{"compound": "gadolinium pyrogermanate", "space_group": "Fd3̄m", "system": "compare: structure", "method": "LDA", "LDA equilibrium volume [A^3/atom]": 11.02, "LDA formation energy [eV/atom]": -2.932, "largest atomic magnetic moment in the local density approximation [μB]": 6.70, "experiment": "Gd2Ge2O7 (P1): volume = 13.02 Å³/atom (diffraction)"}
{"compound": "Sc₁₆Ge₁₁Te", "space_group": "P4̄", "system": "compare: mixture", "method": "LDA", "LDA equilibrium volume [A^3/atom]": 19.06, "LDA formation energy [eV/atom]": -0.935, "largest atomic magnetic moment in the local density approximation [μB]": 0.00}
{"compound": "InPt₂Lu", "space_group": "P6₃/mmc", "system": "compare: mixture", "method": "LDA", "LDA equilibrium volume [A^3/atom]": 18.69, "LDA formation energy [eV/atom]": -0.962}
{"compound": "antiferroelectric orthorhombic lead hafnate", "system": "compare: mixture", "method": "LDA", "LDA equilibrium volume [A^3/atom]": 13.52, "LDA formation energy [eV/atom]": -2.816, "experiment": "volume = 14.12 Å³/atom (diffraction)"}
{"compound": "Zr₂Hf₄K₂C₃O₆", "space_group": "C2/m", "system": "compare: mixture", "method": "LDA", "LDA equilibrium volume [A^3/atom]": 13.75, "LDA formation energy [eV/atom]": -2.376}
{"compound": "Zr₂Sc₅Pb₂N₆", "space_group": "P6₃/mmc", "system": "compare: mixture", "method": "LDA", "LDA equilibrium volume [A^3/atom]": 13.63, "LDA formation energy [eV/atom]": -1.833}
{"compound": "SnInI₄", "space_group": "P1", "system": "compare: mixture", "method": "LDA", "LDA equilibrium volume [A^3/atom]": 40.43, "LDA formation energy [eV/atom]": -0.398}
{"compound": "Be₁₅Au₂₂Ir₁₀", "space_group": "P2/m", "system": "compare: mixture", "method": "LDA", "LDA equilibrium volume [A^3/atom]": 13.24, "LDA formation energy [eV/atom]": -0.317}